O3PtSr (Cmcm, orthorhombic); DFT-LDA; electron effective mass 1.23 mₑ
MoS8TiW2 (P3m1, trigonal), biaxial ε∥ = +1.6%, (0001) plane; r²SCAN+rVV10; E(ε) − E(0) 7.735 meV/atom; average in-plane normal stress (+ tensile, − compressive) 4.286 GPa
L21 Co2SnTi, biaxial ε∥ = +1.5%, (110) plane; DFT-LDA; net spin moment 0.37 μB/atom [lab value: unstrained Co2SnTi (Fm-3m): saturation moment per atom = 0.5 μB (low temperature compared to Tc, SQUID magnetometry)]
selenium (Pm-3m, cubic), under 1.5 GPa; DFT (PBEsol); density of states within about 0.2 eV of the Fermi energy 0.468 states/eV per atom; average electron speed at the Fermi level 16.69 10⁵ m/s
Ru6Si5Ti (Cmmm, orthorhombic); mBEEF (remark: doubtful: it includes the strain energy of another functional's geometry); E_form -0.78 eV/atom
Mo2ReS8V (Imm2, orthorhombic); r²SCAN+D3(BJ); E_form -1.01 eV/atom
HgMg2Te3 (Imm2, orthorhombic); AM05; calculated min. direct gap 1.333 eV
TiCoPtZn (I-4m2); r2SCAN meta-GGA; calculated energy band gap 0.00 eV
tetrafluorosilane (C2/c, monoclinic); r²SCAN+D3(BJ) (remark: doubtful: two programs disagree under rVV10); mean atomic volume 13.6 Å3/atom [lab value: SiF4 (I-43m): volume = 15.83 Å³/atom (diffraction)]
IrPt5Cu4 (P4/mmm); r2SCAN meta-GGA; density of states within about 0.2 eV of the Fermi energy 0.940 states/eV per atom; Hill shear modulus 76.89 GPa; Young's modulus E in the Hill approximation 207.6 GPa; elastic tensor component C11 364.1 GPa; elastic tensor component C12 164.0 GPa; elastic tensor component C13 195.4 GPa
CH3SiNO (Pnma, orthorhombic), under 4 GPa; r²SCAN+D3(BJ); distance from N to its farthest first-shell neighbor 1.189 Å; volume strain εV -18.75 %
ordered Sc0.2In0.4Al0.2Ga0.2N (Cm, monoclinic); BLYP; calculated energy band gap 1.49 eV
Bi2Ge2Te5 (P1, triclinic), ordered P1 structure with 61% unlike-atom pairs; DFT-LDA (remark: doubtful); orientationally averaged effective hole mass (harmonic average) 0.232 mₑ
thallium arsenic selenide (R3m, rhombohedral), +2.25% [1-100] uniaxial strain; rev-vdW-DF2; E(ε) − E(0) 0.681 meV/atom; tension-positive uniaxial stress 0.293 GPa
magnesium indium sulfide (P6_3mc, hexagonal), +1% [1-100] uniaxial strain; HSE06@PBE; calculated energy band gap 1.46 eV
Co2Ni3Pt (P3m1, trigonal), biaxial ε∥ = -3.6%, (0001) plane; DFT (PBEsol); density of states within about 0.2 eV of the Fermi energy 1.141 states/eV per atom; spin polarisation near the Fermi level -69.54 %; largest on-site spin moment 1.708 Bohr magnetons; orbital moment m_orb of the most strongly magnetic element 0.069 Bohr magnetons; E(ε) − E(0) 53.30 meV/atom; average in-plane normal stress (+ tensile, − compressive) -22.34 GPa
ordered Mo0.5W0.5Pt2Si3 (Pm, monoclinic), biaxial ε∥ = -2%, (001) plane; r2SCAN meta-GGA; density of states within about 0.4 eV of the Fermi energy 0.202 states/eV per atom; E(ε) − E(0) 15.97 meV/atom; average in-plane normal stress (+ tensile, − compressive) -8.707 GPa
S4SeY4 (C2/m, monoclinic); r2SCAN meta-GGA; mean Y-site bond distance (CN = 6) 2.782 Å
MoWIr6Ge8 (R3); r2SCAN meta-GGA; calculated energy band gap 0.00 eV
AgO5Te2 (C2/c, monoclinic); r²SCAN+D3(BJ) (remark: doubtful); E_form -0.91 eV/atom
Ir2MgMo (P4/mmm, tetragonal); DFT (PBEsol); K0 207 GPa
ordered W0.25Mo0.75S0.5Se1.5 (P3m1, trigonal); HSE06+D3(BJ); calculated energy band gap 1.19 eV
CoCuIrNb (F-43m, cubic); r2SCAN meta-GGA; E_form -0.17 eV/atom
BGa2In3Sb6 (P3m1, trigonal), biaxial ε∥ = +2%, (11-20) plane; r2SCAN meta-GGA; E(ε) − E(0) 7.193 meV/atom; average in-plane normal stress (+ tensile, − compressive) 1.914 GPa
AgHg2InS2Se2 (P1, triclinic); PET-OMat-S (machine-learned potential); polycrystalline shear wave velocity 1.558 km/s; Debye temperature derived from elastic moduli 171.9 K
Ag3Ti4 (I4/mmm, tetragonal); DFT (PBEsol); mean atomic volume 16.6 Å3/atom
Co4PdPt3 (Cm, monoclinic); MACE-MPA-0 (machine-learned potential); mean atomic volume 13.5 Å3/atom
ordered Ba0.5Sr0.5CuSeF (P4mm, tetragonal); SevenNet-l3i5 (machine-learned potential); frequency of the lowest Γ-point optical mode (negative values denote imaginary frequencies) 26.25 cm-1
AsC2InV4 (P-6m2, hexagonal); HSE06 hybrid DFT; K0 193 GPa
ScTiFe2C (P4/mmm); HSE06 hybrid DFT; calculated energy band gap 0.00 eV
Al5As3InP3 (P3m1, trigonal); MS2; calculated min. direct gap 1.683 eV
BrCsO6Pd (P312, trigonal); r2SCAN meta-GGA; electron effective mass 1.57 mₑ